DFT results

Calculations on nickel (Fm-3m, No. 225) with revTPSS yield a magnetic moment per atom of 0.66 μB/atom. Measurements on it find a saturation moment per atom of 0.6 μB (bulk value).
Calculations on HgMnSSe (R3m, No. 160) with r²SCAN yield a magnetic moment per atom of 0.00 μB/atom.
With GGA-PBEsol, we obtain for Pt4Co2Ge3 (platinum cobalt germanide) (Amm2, No. 38) (+1% biaxial strain in the (001) plane) a magnetic moment per atom of 0.17 μB/atom.
Calculations on ilmenite-type SnMnO3 with PBE+U (remark: not the ground state) yield a magnetic moment per atom of 1.00 μB/atom.
With GGA-PBE, we obtain for the Co-Al compound Co3Al (P-6m2, No. 187) a magnetic moment per atom of 0.98 μB/atom.
With LDA, we obtain for LaCrGe3 (lanthanum chromium germanide) (P63/mmc, No. 194) a magnetic moment per atom of 0.24 μB/atom. When LaCrGe3 (P63/mmc) is measured, the saturation moment per atom is 0.25 μB (hexagonal).
Calculations on cobalt monoaluminide (P-6m2, No. 187) with GGA-PBE yield a magnetic moment per atom of 0.30 μB/atom.
With LDA, we obtain for NbVS4 (P-6m2) a magnetic moment per atom of 0.11 μB/atom.
Calculations on VFeCoGe (vanadium iron cobalt germanide) (F-43m, No. 216) (-0.75% uniaxial strain along [111]) with LAK (remark: doubtful) yield a magnetic moment per atom of 0.50 μB/atom. When unstrained VFeCoGe (alloy, Im-3m) is measured, the saturation moment per atom is 0.4481 μB (100 K, magnetization isotherm to 3 T).
Calculations on V2SbAsS6 (Cm, No. 8) with LDA yield a magnetic moment per atom of 0.40 μB/atom.
Calculations on WMnCo2P2 (tungsten manganese cobalt phosphide) (Pmn21, No. 31) (+3% biaxial strain in the (100) plane, other dimensions held) with GGA-PBEsol yield a magnetic moment per atom of 0.60 μB/atom.
With LDA, we obtain for nickelous oxide (Fm-3m, No. 225) (+1.5% biaxial strain in the (001) plane) (remark: not the ground state) a magnetic moment per atom of 0.00 μB/atom.